Computed values

Sn5GeSi3C (space group No. 8), under an applied pressure of 1.5 GPa | SG4 | volume per atom: 24 Å³/atom
Ag2BaTe2 (space group No. 139) | PBEsol | volume per atom: 28 Å³/atom
La3Ba (space group No. 123) | PET-MAD-S 1.6 (machine-learned potential) | volume per atom: 41 Å³/atom
Al2GaSc3N6 (space group No. 164) | r2SCAN | volume per atom: 10 Å³/atom
Zn2PtBaSi (space group No. 107) | AM05 | volume per atom: 20 Å³/atom
GaAlMgO4 (space group No. 36) | MACE-MPA-0+D3(BJ) (machine-learned potential) | volume per atom: 9 Å³/atom
MoW4C5 (space group No. 38) | PBEsol | volume per atom: 10 Å³/atom
AuNa2KS2 (space group No. 58) | HSE06 | volume per atom: 29 Å³/atom
InTl4Br3I2 (space group No. 12) | rev-vdW-DF2 | volume per atom: 40 Å³/atom
AlMo (space group No. 63) | r2SCAN | volume per atom: 15 Å³/atom
Ti2SbS (space group No. 160) | PBEsol | volume per atom: 17 Å³/atom
AlMoB4 (space group No. 71) | PBEsol | volume per atom: 8 Å³/atom
Hg4STeSe2 (space group No. 8) | SG4 | volume per atom: 29 Å³/atom
ZnGeAs2 (space group C2) | HSE06 | volume per atom: 23 Å³/atom; vs lab value: ZnGeAs2 (I-42d): volume 22.40 Å³/atom (diffraction)
RhLiSe2 (space group No. 160) | r2SCAN | volume per atom: 20 Å³/atom
In2Al2AsBi3 (space group No. 156) | PBEsol | volume per atom: 32 Å³/atom
AlInS2 (space group No. 24) | PBEsol | volume per atom: 25 Å³/atom
Zr3Se4Te2 (space group No. 164) | rev-vdW-DF2 | volume per atom: 27 Å³/atom
CaLaCd2 (space group Fm-3m) | mBEEF | volume per atom: 29 Å³/atom
TiAuIn2 (space group P4/mmm) | LDA | volume per atom: 18 Å³/atom
Al2B4N5Sb (space group No. 146) | PBEsol | volume per atom: 10 Å³/atom
In2SrBaO6 (space group No. 225) | HSE06 | volume per atom: 14 Å³/atom
cubic MnZrF6 (space group Fm-3m), -0.5% biaxial strain in the (001) plane | r²SCAN+rVV10 | volume per atom: 17 Å³/atom
Y3Sb2Se (space group C2/m) | HSE12s | volume per atom: 28 Å³/atom
Ca3BaO4 (space group No. 65) | rigid-ion Morse (force field) | volume per atom: 15 Å³/atom
Ge2Si (space group No. 119) | r2SCAN | volume per atom: 22 Å³/atom
BiMg2Sr4AsSb2 (space group No. 6) | PBEsol | volume per atom: 32 Å³/atom
TiRu2Nb (space group No. 225) | r2SCAN | volume per atom: 15 Å³/atom
V5Mo (space group No. 65) | HSE06 | volume per atom: 13 Å³/atom
WTi2Si2 (space group No. 127) | MS-PBEl | volume per atom: 15 Å³/atom
Pt2Ti (space group No. 139) | PBEsol | volume per atom: 15 Å³/atom
Nb2B3 (space group Imm2) | PET-OMat-S (machine-learned potential) | volume per atom: 11 Å³/atom